Simulation summary

V (Im-3m) by revTPSS => lattice constant a 2.970 Å [experiment: a = 3.028 Å (bcc, calcium-reduced metal)]
C14 TaMn2 by DFT (PBE) => spin moment of Ta 0.03 μB, spin moment of Mn 0.99 μB
Bi7O5F11 (C2) by HSE06 hybrid DFT (remark: it relaxed far from the starting structure) => calculated least direct gap 5.34 eV [experiment: band gap 4.05 eV (UV-vis diffuse reflectance)]
LiIO3 (P63) by HSE06, corrected for spin-orbit coupling => calculated least direct gap 5.38 eV
half-Heusler TiNiSn (F-43m) by revPBE => elastic constant C33 210 GPa, elastic constant C44 63.6 GPa, elastic constant C66 63.6 GPa
SrHfO3 (Pnma) by rev-vdW-DF2 => volume 13.7 Å³ per atom
Cs2SnI6 (Fm-3m) by PET-OMAD, harmonic, on a structure that the potential relaxed and DFT didn't (remark: without LO-TO splitting) => top optical phonon 160 cm⁻¹
cubic KZnF3 by DFT-LDA => lattice constant a 3.973 Å [experiment: a = 4.055 Å]
CeCoIn5 (P4/mmm) by vdW-DF2 => isotropic shear modulus 24.9 GPa, isotropic Young's modulus 63.6 GPa, isotropic Poisson's ratio 0.276, elastic constant C11 81.2 GPa, elastic constant C12 29.1 GPa, elastic constant C13 31.2 GPa
triphylite (LiFePO4), r2SCAN+U relaxed structure by PBE0 => calculated least direct gap 4.98 eV
GdCd4O(BO3)3 (Cm) by DFT (PBEsol) => spin moment of Gd 6.77 μB
daubréelite (FeCr2S4) by r2SCANh => lattice constant a 10.015 Å [experiment: a = 9.98 Å (cubic spinel, 15 K, neutron powder diffraction)]